Simulation summary

| compound | symmetry | case | functional | cell volume per atom [Å3/atom] | experiment |
|---|---|---|---|---|---|
| Fe₂CoPd₅ | P4/mmm | - | PBEsol | 13 | - |
| GeSi₂N₄ | Pm | +1.5% uniaxial strain along [010] | PET-OMat-S (machine-learned potential) | 11 | - |
| HfZrGeSiO8 | P-1 | - | PET-MAD-S 1.6 (machine-learned potential) | 11 | - |
| Sn₂SbBr | Amm2 | at 1.5 GPa | LDA | 27 | - |
| alpha-Al₂O₃ | R-3c | - | PBEsol | 9 | volume = 8.48 Å³/atom (diffraction) |
| ordered GaP₀.₅As₀.₅ | P3m1 | - | PBE | 22 | - |
| La₃Ti₂N₃O₄ | I-4m2 | -3% biaxial strain in the (001) plane | CHGNet 0.3.0 (machine-learned potential) | 13 | - |
| Ta5P6 | P63/mcm | +2.25% biaxial strain in the (10-10) plane | MACE-MPA-0 (machine-learned potential) | 17 | - |
| HfCoGa₅ | P4/mmm | - | PBE | 16 | - |
| ordered Mg₀.₂₅Zn₀.₇₅O | I-42m | +1.2% biaxial strain in the (001) plane | AM05 | 12 | - |
| fcc Al | - | - | PBEsol | 16 | volume = 16.41 Å³/atom (diffraction) |
| CoPtNi₆ | Pmm2 | - | PET-OMat-S (machine-learned potential) | 12 | - |
| InAlAsP | Pmm2 | - | PET-OMat-S (machine-learned potential) | 25 | - |
| TiSi₂O₆ | C222 | at 2 GPa | PET-OMAD-S (machine-learned potential) | 15 | - |
| ordered AlAs₀.₂₅Sb₀.₇₅ | P3m1 | - | PBE | 29 | - |
| TiWCN | P3 | - | PET-OMat-S (machine-learned potential) | 11 | - |
| CoCuIn | P3m1 | - | PBE | 15 | - |
| CsRbFCl | P4mm | +1.5% uniaxial strain along [110] | vdW-DF-cx | 34 | - |
| RuNiAl₂ | P4/mmm | +3.6% uniaxial strain along [001] | PBEsol | 13 | - |
| SrCu₂O₃ | Cmmm | -2.4% biaxial strain in the (010) plane | PBEsol | 13 | - |
| cubic perovskite SrTiO₃ | - | -3% uniaxial strain along [111] | rigid-ion Morse (force field) | 12 | unstrained SrTiO3 (Pm-3m): volume = 11.91 Å³/atom (diffraction) |
| AgLaO2 | I41/amd | - | SevenNet-0 (machine-learned potential) | 17 | - |
| Bi₂SbS₃ | P-3m1 | - | PBEsol | 23 | - |
| PbSi5C6 | P3m1 | - | GFN1-xTB (tight binding) | 12 | - |
| 6H-SiC | - | +1.6% biaxial strain in the (0001) plane | PBE | 11 | unstrained SiC (6-layer polytype, P63mc): volume = 10.36 Å³/atom (diffraction) |
| Pb2Mg3As2O2 | I4/mmm | - | PBEsol | 18 | - |
| Ti₄CN₃ | Cmmm | -1% biaxial strain in the (001) plane | PBEsol | 9 | - |
| cuprite (Cu₂O) | - | +2.4% biaxial strain in the (110) plane | PBE | 13 | unstrained Cu2O (Pn-3m): volume = 12.96 Å³/atom (diffraction) |
| In2GaAlS6 | R3 | - | r2SCAN | 20 | - |
| PbSi₅ | P3m1 | +1.2% uniaxial strain along [0001] | MACE-MPA-0 (machine-learned potential) | 24 | - |
| In2AlGaMg2O8 | Pm | - | PBE | 12 | - |
| LaMnO3 | R-3c | spins ferromagnetic | PBEsol | 12 | LaMnO3 (R-3c): volume = 11.80 Å³/atom (diffraction) |